DFT-HSE06 predicts that the (11-20) surface of HfTa2NbC4 in R3m (4.8 Å film) has a calculated band gap of 0.00 eV.

N12 gives monoclinic Pt4S2Se3Te3 in Cm (remark: doubtful: it includes the strain energy of another functional's geometry) a formation energy of -0.29 eV atom⁻¹.

r²SCAN+SOC gives a (10-11) slab of rhombohedral Pt3Ag2 in R-3m (4.8 Å thick) (remark: doubtful: it includes the strain energy of another functional's geometry) a surface energy σ of 1.65 J m-2.

MACE-MPA-0 (machine-learned potential) predicts that orthorhombic MgNi6AsP3 in Amm2 has a bulk modulus of 143 GPa.

DFT-PBEsol predicts that a neutral vacancy on the gallium sublattice (VGa) in tetragonal MoNi9Ga2 in P4/mmm (48 atoms per supercell) has a density of states within about 0.4 eV of the Fermi energy of 0.890 states/eV per atom.

DFT-HSE06 predicts that substitutional aluminum on the germanium site (AlGe) (6-fold site) in monoclinic Ca3Mg4Ge4 in C2/m (1 in every 12 substituted) has an energy of substitution of 1.25 eV.

DFT-PBEsol gives tetragonal Fe7Ir in I4/mmm a magnetic moment of 2.16 μB per atom.

r²SCAN+SOC gives orthorhombic GaBAsSb in Pmm2 a density of states within about 0.4 eV of the Fermi energy of 0.053 states/eV per atom.

DFT-PBEsol predicts that K2HgTe2 in C2/m has an electron effective mass of 0.27 mₑ.

DFT-PBEsol gives substitutional cadmium on the aluminum site (CdAl) (site 1 of 2) in monoclinic Ga2AlP3 in Pm (1 in every 4 substituted) an energy of substitution of 1.91 eV.

DFT-PBEsol gives Cd5SeTe4 in Imm2 a calculated band gap of 0.50 eV. As measured, Cd5SeTe4 (alloy, F-43m) has a band gap of 1.43 eV (photoluminescence).

DFT-HSE06 predicts that a sheet of Pb2SBr2 in Cmcm (1 layer) has a conduction band minimum below the vacuum level of 3.06 eV.

SOGGA predicts that a neutral vacancy on the indium sublattice (VIn) (next to 1 Ag, 6 In and 5 Ni) in trigonal Ni5AgIn9 in P31m (30 atoms per supercell) has a density of states within about 0.4 eV of the Fermi energy of 0.374 states/eV per atom.

DFT (LDA) gives orthorhombic Mg2GeO4 (magnesium orthogermanate) in Pbam (remark: doubtful: it includes the strain energy of another functional's geometry) a formation energy of -2.65 eV atom⁻¹.

DFT-r2SCAN gives Cu substituting for Ag (site 1 of 2) in Pt5Ag3 in C2/m (1 in 9) a lattice constant a of 12.23 angstrom, a lattice constant b of 2.771 angstrom, a c lattice constant of 9.345 angstrom, a ⟨dNN⟩ (dopant site, 12-fold coordination) of 2.787 angstrom and a per-atom volume change ΔV/V0 of -1.309 %.

DFT-HSE06 gives hexagonal Mo4Ni3 in P6/mmm a formation energy of 0.20 eV atom⁻¹.

DFT-PBEsol predicts that substitutional aluminum on the germanium site (AlGe) in cubic Sr2ZrGeO6 in Fm-3m (1 in every 4 substituted) has an energy of substitution of -1.37 eV.

DFT-PBEsol predicts that tetragonal Mn2FeNi in I-4m2 (remark: doubtful) has a bulk modulus of 182 GPa.

rSCAN predicts that Mo substituting for Cr in Ta3W4Cr in P4/mmm (1 in 4) has a density of states within about 0.4 eV of the Fermi energy of 0.547 states/eV per atom.

AM05 predicts that substitutional selenium on the phosphorus site (SeP) in tetragonal ordered Ga0.75Al0.25P in I-42m (1 in every 16 substituted) (remark: doubtful: it includes the strain energy of another functional's geometry) has an energy of substitution of 0.69 eV.

optPBE-vdW gives Sb substituting for Sn in GeSi3C3Sn in Pm (1 in 4) a density of states within about 0.4 eV of the Fermi energy of 0.095 states/eV per atom.

vdW-DF3-opt1 predicts that AlB2-type zirconium boride in P6/mmm has a density of states within about 0.4 eV of the Fermi energy of 0.109 states/eV per atom.

DFT-r2SCAN gives a neutral interstitial oxygen atom (O_i) in monoclinic Cr7Se8 in C2/m (30 atoms per supercell) a density of states within about 0.4 eV of the Fermi energy of 0.471 states/eV per atom, a spin polarization near EF of 3.68 %, a total spin magnetic moment of the cell of 7.012 μB and a maximum local spin moment of 3.622 μB.

BEEF-vdW predicts that a neutral vacancy on the phosphorus sublattice (VP) (site 4 of 5) in a sheet of AsP5 (30 atoms per supercell) (remark: doubtful) has a conduction band minimum below the vacuum level of 4.96 eV.

DFT-PBEsol gives the (100) surface of MgNiP in P4/nmm (7.5 Å film) a work function φ of 4.29 eV.

DFT-r2SCAN predicts that a (100) slab of tetragonal Ag3AsS4 (silver tetrathioarsenate) in I-42m (11.3 Å thick) has a surface energy σ of 0.36 J m-2.

HISS predicts that a (001) slab of tetragonal Mo4AlS8 in I-4m2 (4.8 Å thick) (remark: doubtful: this k-mesh is coarse for a metal) has a VBM depth below vacuum of 5.72 eV.

DFT-PBEsol gives Mn2PtAl3 in P4/mmm a density of states within about 0.4 eV of the Fermi energy of 0.679 states/eV per atom, a spin polarization near EF of -58.06 % and a maximum local spin moment of 1.506 μB.

optB88-vdW predicts that a (001) slab of orthorhombic ZnO (zinc monoxide) in Pbca (8.4 Å thick) has a conduction band minimum below the vacuum level of 4.59 eV. Experiment gives ZnO (wurtzite, P63mc) an electron affinity of 4.35 eV.

DFT-PBEsol gives a neutral vacancy on the cadmium sublattice (VCd) (site 2 of 5) in rhombohedral Cd5Zn2S6Se in R3m (42 atoms per supercell) (remark: doubtful: the moment doesn't fit the electron count, so bands are partly filled on this k-mesh) a total spin magnetic moment of the cell of 0.630 μB and a maximum local spin moment of 0.096 μB.

DFT-r2SCAN predicts that Au substituting for Ta in double perovskite Sr2AlTaO6 in Fm-3m (1 in 4) has an energy of substitution of 12.50 eV.

DFT-PBEsol gives orthorhombic Sc6ZnAl5 in Cmmm a formation energy of -0.46 eV atom⁻¹.